DFT results

Au2CuSbSe4 [I-42m], at 0.5 GPa by r²SCAN => atomic volume 25.3 Å3/atom
NOCl [P21/c] by PET-MAD-S 1.6+D3(BJ) (machine-learned potential) => atomic volume 19.3 Å3/atom
V3Si [Pm-3m] by r²SCAN => atomic volume 13.0 Å3/atom [expt.: V3Si (Pm-3n): volume 13.15 Å³/atom (diffraction)]
tetragonal Ca1 Mg6 Y1 [P4/mmm] by GGA-PBEsol => E_form -0.05 eV atom⁻¹
orthorhombic V5 Zn1 [Cmmm] by HSE06 => Debye temperature from elastic wave velocities 417.6 K
trigonal Cd5 Hg1 Se2 Te4 [P3m1] by LC-ωPBE => computed band gap E_g 5.08 eV
Hf4AuGeN2 [P-6m2] by MACE-MPA-0 (machine-learned potential) => E_form -1.13 eV atom⁻¹
hexagonal Ag5 Au1 [P-62m] by GGA-PBEsol => electron-phonon resistivity at 300 K 2.6 μΩ-cm
half-Heusler TiPtGe, (110) biaxial strain, ε = -3% by TPSS => computed band gap E_g 0.73 eV
orthorhombic Ba1 K1 O6 Ti2 [Pmm2] by LDA (remark: doubtful) => DOS within ~0.2 eV of E_F 0.527 states/eV per atom
tetragonal Al2 Ca1 Cu1 Ga1 [I4mm] by r²SCAN => electron-phonon resistivity at 300 K 9.1 μΩ-cm
SrCa2Ga3 [P4/mmm] by HSE06 => atomic volume 26.4 Å3/atom
hexagonal Mg3 Ti4 [P6/mmm] by r²SCAN => density ρ 3.352 g/cc, average distance from each atom to its closest neighbor 2.647 angstrom, a 5.337 angstrom, c lattice constant 5.310 angstrom, avg. NN distance at the Mg site (12 neighbors) 2.943 angstrom
tetragonal Al2 Sb4 Sn1 Zn1 [I-42m] by PET-OMAD-S (machine-learned potential) => elastic tensor component C44 32.43 GPa, polycrystalline Poisson's ratio ν (Hill average) 0.273, polycrystalline longitudinal sound velocity 3.963 km s⁻¹, shear sound speed (polycrystalline) 2.214 km s⁻¹, Debye temperature from elastic wave velocities 236.1 K
monoclinic Ge1 Sc2 Se4 [C2/m] by revPBE0 => computed band gap E_g 1.52 eV
Nb2WMo [Fm-3m] by GGA-PBEsol (remark: without LO-TO splitting) => highest phonon wavenumber at q = 0 (without LO–TO splitting) 249 cm^-1
B2 RuAl [Pm-3m] by vdW-DF3-opt2 (remark: without LO-TO splitting) => highest phonon wavenumber at q = 0 (without LO–TO splitting) 314 cm^-1
VMnAl2 [F-43m] by rSCAN => atomic volume 12.6 Å3/atom
monoclinic Cs3 K1 Li2 P2 [Pm], +3.38% [001]/[010] shear strain by GGA-PBEsol (remark: without LO-TO splitting) => highest phonon wavenumber at q = 0 (without LO–TO splitting) 509 cm^-1
LaZnGe [Imma] by MACE-MPA-0 (machine-learned potential) => E_form -0.61 eV atom⁻¹
tetragonal La1 Rh1 Sc1 Si2 [I-4m2] by PET-MAD-S 1.6 (machine-learned potential) => E_form -0.93 eV atom⁻¹
tetragonal Cu1 Li5 O2 Te1 [P4/mmm] by GGA-PBEsol => softest optical mode frequency at q = 0 (negative if unstable) 112.2 cm^-1, mean electronic dielectric constant ε_∞ 4.950, long-wavelength index of refraction (isotropic average) 2.225
cubic Cr1 Mo1 V2 [F-43m] by GGA-PBEsol => DOS within ~0.2 eV of E_F 0.880 states/eV per atom, mean Fermi velocity ⟨v_F⟩ 4.959 10⁵ m/s
orthorhombic As2 La4 Ni4 P1 Sb1 [Imm2] by r²SCAN => atomic volume 21.0 Å3/atom
Al1 As1, at 6 gigapascals by PET-OMAD-S (machine-learned potential) => bulk modulus 94 GPa [expt.: Al1 As1 (zincblende, F-43m) at ambient pressure: bulk modulus 77 GPa]
monoclinic As2 Ba1 Ge1 O8 [C2/m] by vdW-DF2 => E_form -1.82 eV atom⁻¹
rhombohedral Al1 Ba2 Ga1 [R3m] by vdW-DF3-opt2 => atomic volume 38.4 Å3/atom
monoclinic Ga4 S2 Se1 Te1 [Cm] by PET-OMat-S+D3(BJ) (machine-learned potential) => E_form -0.55 eV atom⁻¹
AuInTe4 [C2/m], -3% biaxial strain in the (001) plane by r²SCAN => DOS within ~0.2 eV of E_F 0.378 states/eV per atom, energy difference ΔE with respect to the unstrained lattice 10.77 meV/atom, average in-plane stress (σ_xx + σ_yy)/2 (tensile > 0) -1.641 GPa
tetragonal Ga2 Hf3 Ru4 Sc3 [I4/mmm] by r²SCAN => E_form -0.74 eV atom⁻¹
orthorhombic Fe5 Ga1 [Cmmm], (001) biaxial strain, ε = +0.8% by GGA-PBEsol (remark: without LO-TO splitting) => highest phonon wavenumber at q = 0 (without LO–TO splitting) 317 cm^-1
trigonal Al2 As1 Ga1 P2 [P3m1], -1% axial strain in the [11-20] direction by GGA-PBEsol => atomic volume 21.0 Å3/atom